Computed values

Compound	Space group	System	Method	Remark	Result	observed
trigonal Al3InP3As	P3m1, no. 156	-	PET-OMat-S (machine-learned potential)	-	E_f -0.47 eV/atom	-
Rb2SCl4IBr	I4	on the lattice of K2SCl4IBr	Hartree-Fock	-	computed bandgap energy 6.71 eV	-
hcp elemental cadmium	P63/mmc, no. 194	under uniaxial strain of -1.5% in the [11-20] direction	HSE06	without LO-TO splitting	highest phonon wavenumber at q = 0 (without LO–TO splitting) 102 cm⁻¹	-
ferroelectric orthorhombic hafnium(IV) oxide	-	(100) in-plane biaxial strain of +2%	r2SCAN	without LO-TO splitting	highest phonon wavenumber at q = 0 (without LO–TO splitting) 715 cm⁻¹	unstrained HfO2 (P21/c): highest zone-centre phonon = 773 cm⁻¹ (Raman scattering)
tetragonal LiY3Mg2	P4/mmm, no. 123	-	rMS-RPBEl	-	E_f -0.04 eV/atom	-
RhIn2	Cmc21	+3% uniaxial strain along [001]	PBEsol	without LO-TO splitting	highest phonon wavenumber at q = 0 (without LO–TO splitting) 227 cm⁻¹	-
rhombohedral ZnSiF6 (zinc fluosilicate)	R-3, no. 148	-	r2SCAN	-	softest optical mode frequency at q = 0 (negative if unstable) 131.7 cm⁻¹; ⟨ε∞⟩ 2.094; directionally averaged long-wavelength refractive index 1.447; optical birefringence (extraordinary minus ordinary) 0.006	-
monoclinic Ni2CaB2	C2/c, no. 15	-	r2SCAN	-	ρ 4.909 g/cm3; mean nearest-neighbour distance 2.054 angstrom; unit-cell parameter a 8.419 angstrom; unit-cell edge length b 5.314 angstrom; length of lattice vector c 6.791 angstrom; β angle of the conventional unit cell 127.1 deg	-
monoclinic Tl2NaKI4	P2/m, no. 10	ε = +3% along [100], all other strain components zero	revM11	-	computed lowest direct bandgap 7.691 eV	-
VRh2Ga	P4/mmm	-	r2SCAN	-	V/N 13.5 Å³ per atom	-
trigonal Sn2Zn2LaBa	P-3m1, no. 164	-	PBEsol	doubtful	unscreened plasma frequency along c 0.772 eV; ρλ product along [001] 288.0 10⁻¹⁶ Ω m²	-
rhombohedral Al2ScRhS6	R-3, no. 148	-	r2SCAN+D3(BJ)	-	me* 1.01 mₑ	-
rhombohedral LaCsTe2	R3m, no. 160	-	PBEsol	-	static εr 12.8	-
Mg2Y2Au2AgZn	P-4m2	-	r2SCAN	-	D(E) averaged from about 0.2 eV below to about 0.2 eV above EF 0.555 states/eV per atom	-
kesterite Cu2CdGeSe4	I-4	-	HSE06	-	computed bandgap energy 0.87 eV	Cu2CdGeSe4 (α, stannite type, I-42m): band gap = 1.2 eV
InAl2B2As5	R3m	-	r2SCAN	-	V/N 20.2 Å³ per atom	-
tetragonal B2PAs	P-4m2, no. 115	(100) in-plane biaxial strain of -0.75%	GFN1-xTB (tight binding)	-	softest optical mode frequency at q = 0 (negative if unstable) 217.3 cm⁻¹	-
rhombohedral NaH3N3C3O3Cl	R3m, no. 160	-	PBEsol	doubtful	hole conductivity effective mass (directional harmonic mean) 5.127 mₑ	-
tetragonal Al2NiTi	P4/mmm, no. 123	-	r2SCAN	-	D(E) averaged from about 0.2 eV below to about 0.2 eV above EF 0.455 states/eV per atom; average electron speed at the Fermi level 4.170 10⁵ m/s; Drude plasma energy ħω_p averaged over directions 4.316 eV; Drude ħω_p (ab-plane component) 4.165 eV; unscreened plasma frequency along c 4.605 eV; ρ0λ averaged over transport directions 13.39 10⁻¹⁶ Ω m²	-
tetragonal Pt2Hf2Sr	I4/mmm, no. 139	-	HSE12s	-	D(E) averaged from about 0.2 eV below to about 0.2 eV above EF 0.507 states/eV per atom	-
orthorhombic Mo2Nb	Cmcm, no. 63	-	PET-OMAD-S (machine-learned potential)	-	V/N 16.0 Å³ per atom	-
orthorhombic PtCr5	Cmmm, no. 65	-	PBEsol	doubtful	V/N 12.2 Å³ per atom	-
trigonal MoNbS3Se	P3m1, no. 156	under uniaxial strain of -0.75% in the [11-20] direction	SCAN+rVV10	doubtful: the cell isn't fully relaxed	V/N 19.2 Å³ per atom	-
In5Al2P4As3	R3m	-	PBEsol	without LO-TO splitting	highest phonon wavenumber at q = 0 (without LO–TO splitting) 428 cm⁻¹	-